Al$_4$Co$_2$CuNi [Pmm2], substitutional Rh impurity at the Co site (site 1 of 2), substituted fraction x = 1/8 by PBEsol+DMFT => largest persistent d-electron local moment in the paramagnet 0.174 μB, max. d-shell μ$_{inst}$ 1.339 μB
AsN$_2$PV$_4$ [P-6m2], substitutional C impurity at the N site, substituted fraction x = 1/8 by r2SCAN => unit-cell edge length a 3.065 Å, cell length c 11.10 Å, avg. dopant–NN distance (6 neighbors) 2.048 Å, lattice volume change on a per-atom basis 0.129 %
imiterite (Ag$_2$HgS$_2$) by HSE06 => unit-cell edge length a 4.123 Å, b-axis lattice constant 7.985 Å, cell length c 6.775 Å, theoretical density 7.577 g cm⁻³, avg. NN distance r$_{NN}$ 2.438 Å, lattice parameter β (conventional cell) 109.2 deg [expt.: a = 4.039, b = 8.005, c = 6.581 Å (diffraction, on the paper's own axes), density 7.846 g/cm³ (imiterite, calculated from cell, X-ray)]
Mg3Y3Au2Cu [P31m], neutral Mg-on-Y antisite, 27-atom cell, from the pure elements by PET-MAD-S 1.6 (machine-learned potential) => defect formation enthalpy ΔH$_f$ 0.8 eV
GeSiC [P1] by LDA (remark: doubtful) => mean density of states in a window of roughly ±0.4 eV centred on E$_F$ 0.136 states/eV per atom
Br$_6$Cs$_2$HgSn [R-3] by HISS => calculated E$_{gap}$ 1.1 eV
Al$_4$Co$_6$TiW [Pmmm] by r2SCAN => total magnetic moment per atom 0.3 μB/atom
NaLi2AsO4 [Pmn21], N substituting for O (site 2 of 3), 1 in 16 by PBEsol => substitution energy E$_{sub}$ 5.2 eV
HfSbY [P4/nmm], (0 0 1) surface plane, 8.1 Å thick film by r2SCAN => avg. NN distance r$_{NN}$ 3.047 Å, geometric slab thickness excluding atomic radii 5.187 Å, shortest interatomic distance d$_{min}$ 3.030 Å
SbTaTi [I4/mmm], (1 0 0) surface plane, 6.0 Å thick film by r2SCAN+SOC => mean density of states in a window of roughly ±0.2 eV centred on E$_F$ 0.999 states/eV per atom
As$_4$Ga$_7$P$_3$ [R3], substitutional Bi impurity at the As site (site 2 of 2), substituted fraction x = 1/8 by LDA (remark: doubtful: it includes the strain energy of another functional's geometry) => substitution energy E$_{sub}$ 1.1 eV
Mg3Y3Pt2Al [P-62m], (10-10) surface, 19.3 Å film by PBEsol => calculated E$_{gap}$ 0.0 eV
hcp Ag [P63/mmc], (10-11) surface, 8.8 Å film by SCC-DFTB (tight binding) => mean density of states in a window of roughly ±0.2 eV centred on E$_F$ 0.332 states/eV per atom
Al$_6$Au$_3$Sr$_2$ [P-62m], (10-10) surface plane, 20.6 Å thick film by PBEsol => surface energy γ 1.1 J/m^2
ordered AgBr$_{0.75}$I$_{0.25}$ [I-42m], neutral Br vacancy (site 2 of 2), simulation box of 32 atoms by HSE06 => calculated largest eigenvalue gap in the neighborhood of the Fermi level 2.091 eV, calculated energy separation between the highest filled and lowest empty states 0.406 eV, largest local spin magnetic moment μ$_{spin}$ 0.081 μB [expt.: undoped AgBr0.75I0.25 (alloy, Fm-3m): band gap 2.45 eV (4.2 K, analysis of the indirect optical absorption edge)]
wurtzite-derived zinc silicon nitride, substitutional Ta impurity at the Zn site, substituted fraction x = 1/8 by r2SCAN => substitution energy E$_{sub}$ 3.9 eV
strontium metatantalate (SrTa$_2$O$_6$) [P4/mmm], neutral Sr self-interstitial, simulation box of 36 atoms by r2SCAN (remark: doubtful) => total magnetic moment per cell 0.224 μB, largest local spin magnetic moment μ$_{spin}$ 0.014 μB
Ca$_2$H$_6$Ru [Fm-3m] by r2SCAN => atomic volume 10 Å³/atom
Ca$_3$InNa$_3$P$_4$ [P6$_3$mc], substitutional Sn impurity at the In site, substituted fraction x = 1/4 by LDA => calculated largest eigenvalue gap in the neighborhood of the Fermi level 0.708 eV, calculated energy separation between the highest filled and lowest empty states 0.000 eV
Ca$_3$Cu$_2$Sb$_4$Zn$_2$ [P-3m1] by HSE06 (remark: doubtful: the average over energy may be far from the value at the Fermi level itself, and can even change the other way) => mean density of states in a window of roughly ±0.4 eV centred on E$_F$ 0.021 states/eV per atom
As$_3$AuLa$_2$Rh$_4$ [P-4m2], neutral La antisite on the Rh site (site 2 of 3), simulation box of 30 atoms by PBEsol (remark: doubtful: the average over energy may be far from the value at the Fermi level itself, and can even change the other way) => mean density of states in a window of roughly ±0.4 eV centred on E$_F$ 0.516 states/eV per atom
N$_4$Ta$_2$TiW [P3m1], substitutional Sb impurity at the Ta site (site 2 of 2), 25% Sb doping by HSE06 => mean density of states in a window of roughly ±0.4 eV centred on E$_F$ 0.183 states/eV per atom
HfTi3C2N2 [P4mm] by SevenNet-l3i5 (machine-learned potential) => heat of formation -1.3 eV atom⁻¹
AgBaGaMg [R3m], neutral Xe interstitial defect, 32-atom host supercell, chemical potentials taken from the elemental phases by PET-OMat-S (machine-learned potential) => defect formation enthalpy ΔH$_f$ 2.1 eV
In2GaP3 [P-4m2], neutral Ga vacancy, 24-atom cell by PBEsol => calculated largest eigenvalue gap in the neighborhood of the Fermi level 0.506 eV, calculated energy separation between the highest filled and lowest empty states 0.000 eV
Ti2Mo2Rh [I4/mmm] by PET-OMat-S (machine-learned potential) => heat of formation -0.5 eV atom⁻¹
C$_3$Ti$_3$V [Cmcm], substitutional Ta impurity at the Ti site (site 2 of 2), substituted fraction x = 1/12 by PET-OMAD-S (machine-learned potential) => substitution energy E$_{sub}$ 0.0 eV
Ca2Pd2TeSeO12 [C2] by SevenNet-l3i5 (machine-learned potential) => compression modulus 92 GPa
CsCl-type CaHg [Pm-3m], (110) surface, 15.8 Å film by r2SCAN => mean density of states in a window of roughly ±0.2 eV centred on E$_F$ 0.612 states/eV per atom
BiCsLiTl [R3m], neutral Bi self-interstitial, simulation box of 32 atoms by LDA => calculated energy separation between the highest filled and lowest empty states 0.000 eV
BaPd$_4$Sr$_3$Te$_4$ [C2] by MACE-MPA-0 (machine-learned potential) => compression modulus 47 GPa
Al$_9$Cu$_2$Ni$_2$Pt$_2$ [P-3m1], neutral Ni vacancy, simulation box of 45 atoms by HSE06 => mean density of states in a window of roughly ±0.4 eV centred on E$_F$ 0.194 states/eV per atom